samarium nitride [Fm-3m] / r2SCAN meta-GGA (remark: 4f levels left out) / calculated minimum direct band gap: 0.37 eV; vs measured: SmN (rock salt, Fm-3m): smallest direct gap 1.0 eV (film, 300 K, optical reflection and transmission)
palladium selenate [C2/c] / r2SCAN meta-GGA / net spin moment: 0.0 μ_B/atom
Pr2InN (praseodymium indium nitride) [Cmcm], (041) surface plane / r2SCAN meta-GGA / work function φ: 3.3 eV
TiTa2C3 [Immm] / the bands' velocities (r2SCAN, with PBEsol's spin-orbit correction) / ω_p (r2SCAN + SOC correction, if any): 6.71 eV
Rb2Sn2S3 (rubidium tin sulfide) [P21/c] / r2SCAN+rVV10 / modulus of elasticity in shear: 9 GPa / Young's modulus of elasticity: 23 GPa
Cs2Ce2Se5 [Cmce] / r2SCAN meta-GGA / attenuation length at a wavelength of 30.4 nm from time-dependent DFT: 65.3 nm / attenuation length at a wavelength of 58.4 nm from time-dependent DFT: 12.6 nm / R(30.4 nm) from TDDFT: 0.52 % / R(58.4 nm) from TDDFT: 7.2 %
(001)-oriented ScSbSe3 surface [P21/m] / r2SCAN+D4 / surface energy: 0.1 J m⁻²
ZrNbCu intermetallic [P4/nmm] / r2SCAN meta-GGA / average volume per atom: 18 Å³ per atom